Calculated properties

Be3 Te4 Zn1 (I-42m, tetragonal) by r²SCAN → mean atomic volume 24.0 Å3/atom
CaScRh2 (P4/mmm) by r²SCAN → mean atomic volume 18.0 Å3/atom
Ba1 F1 P1 Zn1 (P4/nmm, tetragonal) by r2SCAN+rVV10 → mean atomic volume 20.0 Å3/atom [measured: volume 20.42 Å³/atom (293 K, diffraction)]
Al1 C1 N1 Si1 (Pmc2_1, orthorhombic) by r²SCAN → mean atomic volume 10.4 Å3/atom
C1 N2 Zn1 (P4_2/mmc, tetragonal) by HSE → mean atomic volume 19.6 Å3/atom [measured: C1 N2 Zn1 (I-42d): volume 13.16 Å³/atom (293 K, diffraction)]
2H-GeC by r2SCAN+rVV10 → mean atomic volume 11.8 Å3/atom
Mn1 Te7 Y4 (Cm, monoclinic) by r²SCAN → mean atomic volume 31.3 Å3/atom
Bi12WO20 (I23) by r²SCAN → mean atomic volume 17.1 Å3/atom
Er2Ni12As7 (P-6) by r²SCAN → mean atomic volume 13.4 Å3/atom [measured: volume 13.69 Å³/atom (diffraction)]
N3 Sr1 W1 (C2/m, monoclinic) by r²SCAN → mean atomic volume 15.2 Å3/atom
Hf1 N4 Zr3 (Pm-3m, cubic) by r²SCAN → mean atomic volume 11.9 Å3/atom
Ga1 Mg2 (P-62c, hexagonal) by r²SCAN → mean atomic volume 19.6 Å3/atom [measured: volume 20.15 Å³/atom (diffraction)]